Computed values

Compound	Symmetry	System	Functional	Volume [Å³/atom]	experimental value
VPO5	P42/mbc	-	vdW-DF3-opt1	12.4	VPO5 (Pnma): volume = 11.87 Å³/atom (diffraction)
TaZr2HfSe8	P2/m, no. 10	-	optB88-vdW	24.9	-
CuNi2Pd4Co	P4mm, no. 99	biaxially strained by +2% in the (001) plane	r2SCAN meta-GGA	13.2	-
V2SSe3	Pmn2_1, no. 31	-	rev-vdW-DF2	19.2	-
Ca3SiO	Imma, no. 74	biaxially strained by -1.5% in the (010) plane	MACE-MPA-0 (machine-learned potential)	21.1	unstrained Ca3SiO (Pnma): volume = 20.98 Å³/atom (diffraction)
Ga2La	P6/mmm, no. 191	-	MS2	23.4	volume = 23.71 Å³/atom (diffraction)
Au3Mo4O12	Im-3, no. 204	biaxially strained by +1% in the (001) plane	DFT (PBEsol)	11.9	-
Co5CuAl4	P4/mmm	-	rVV10	11.6	-